First-principles data

We ran SCC-DFTB (tight binding) on hexagonal diamond Si (P6_3/mmc) (+1% [1-100] uniaxial strain) and found that its E_strained − E_unstrained is 1.019 meV atom⁻¹ and its axial stress under uniaxial loading (tensile positive) is 1.602 GPa. When Ga4Sb3As (P-43m) is calculated with PBEsol, the average DOS within approximately ±0.2 eV of the Fermi level is 0.021 states/eV per atom. We ran LDA on W3VS8 (P-6m2) (-1.5% equibiaxial strain in (0001)) (remark: doubtful: the run may have ended in a false, metastable or unconverged electronic or spin state) and found that its spin polarisation near the Fermi level is -1.95 % and its highest spin moment of any atom is 0.101 μB. We ran PBE on V13Cu3 (P4/mmm) and found that its theoretical E_gap is 0.00 eV. When vacancy-ordered double perovskite Cs2SnCl6 is calculated with AM05, the volume is 33.8 A^3/atom. In the lab, it shows a volume of 30.78 Å³/atom (diffraction). We ran B3PW91 on SnPbSSe (Pm) (-2.25% [010] uniaxial strain) and found that its theoretical minimum direct band gap is 1.776 eV. When SnGe6Si (P3m1) (+3% [0001] uniaxial strain) is calculated with PBEsol, the average strain perpendicular to the loading direction is -0.467 %. We ran r2SCAN on K6NbAsSe8 (R3) and found that its volume is 32.1 A^3/atom. When a freestanding sheet of W2HfS3Se3 is calculated with PBE (remark: doubtful), the EA is 5.23 eV. We ran r2SCAN on TaW (Cmmm) and found that its volume is 16.8 A^3/atom. When ReSn2S6 (P-3m1) is calculated with rVV10, the formation energy is -0.38 eV per atom. We ran PBE+D3(BJ) on Fe2P-type BaI2 (remark: doubtful) and found that its optical anisotropy Δn (n_e − n_o) is -0.035.